DFT-PBE run on Cu2Zn [I4/mmm] finished: density of states within about 0.2 eV of the Fermi level = 0.299 states/eV per atom, mean Fermi velocity = 10.82 10⁵ m/s
DFT-PBE run on CdMgGe [I-4m2] finished: density of states within about 0.2 eV of the Fermi level = 0.461 states/eV per atom, mean Fermi velocity = 8.500 10⁵ m/s
revTPSS run on platinum (Pt) finished: density of states within about 0.2 eV of the Fermi level = 1.751 states/eV per atom, mean Fermi velocity = 4.366 10⁵ m/s, Drude plasma energy (mean over directions) = 8.865 eV, resistivity times mean free path, ρλ (mean over directions) = 3.516 10⁻¹⁶ Ω m² [expt.: plasma energy = 5.15 eV (Drude fit by eye to infrared optical constants)]
DFT-PBEsol run on β-diplatinum silicide, P = 5 GPa finished: density of states within about 0.2 eV of the Fermi level = 0.211 states/eV per atom
RPBE+D3 run on ordered SnSSe0.5Te0.5 [P3m1], -2% biaxial strain parallel to (0001) finished: density of states within about 0.2 eV of the Fermi level = 0.256 states/eV per atom
revPBE run on Ru2CaP2 [I4/mmm] finished: density of states within about 0.2 eV of the Fermi level = 0.285 states/eV per atom
DFT-PBE run on HfPd2 [I4/mmm], +2.4% biaxial strain in the (001) plane finished: density of states within about 0.2 eV of the Fermi level = 0.600 states/eV per atom, mean Fermi velocity = 4.226 10⁵ m/s, energy relative to the unstrained cell = 13.75 meV/atom, mean in-plane stress, positive in tension = 5.520 GPa
RPBE run on In2CTe [R-3m], P = 1 GPa finished: density of states within about 0.2 eV of the Fermi level = 0.324 states/eV per atom, mean Fermi velocity = 8.137 10⁵ m/s
DFT-r2SCAN run on ZnPb3Te4 [Cmmm], same cell size and shape as Cd3ZnTe4 finished: density of states within about 0.2 eV of the Fermi level = 0.089 states/eV per atom
DFT-PBEsol run on AlScGa2O6 [P4/mmm] finished: density of states within about 0.2 eV of the Fermi level = 0.606 states/eV per atom
DFT (LDA) run on VTaSe5 [I4mm] finished: density of states within about 0.2 eV of the Fermi level = 0.675 states/eV per atom
DFT (LDA) run on ordered GeS0.5Te0.5 [P4/nmm], P = 3 GPa (remark: doubtful) finished: density of states within about 0.2 eV of the Fermi level = 0.069 states/eV per atom
DFT-PBE run on CuAl2 [P4/mmm] finished: density of states within about 0.2 eV of the Fermi level = 0.287 states/eV per atom, mean Fermi velocity = 10.81 10⁵ m/s
DFT-PBEsol run on ordered FeSe0.5Te0.5 [P-6m2], +3% axial strain along [1-100] at fixed cross-section finished: density of states within about 0.2 eV of the Fermi level = 1.029 states/eV per atom, spin polarisation near the Fermi level = -35.09 %, largest spin moment on one atom = 1.841 μB, energy relative to the unstrained cell = 6.338 meV/atom, uniaxial stress, positive in tension = 4.007 GPa
rev-vdW-DF2 run on HgSnSeTe [Pm], +1.6% biaxial strain parallel to (100) (remark: doubtful: the k-mesh, or the interpolation on it, may be too coarse) finished: density of states within about 0.2 eV of the Fermi level = 0.437 states/eV per atom
WC run on AgCsF3 [I4/mcm], +1.6% biaxial strain parallel to (001) finished: density of states within about 0.2 eV of the Fermi level = 0.214 states/eV per atom, energy relative to the unstrained cell = 0.648 meV/atom, mean in-plane stress, positive in tension = 0.683 GPa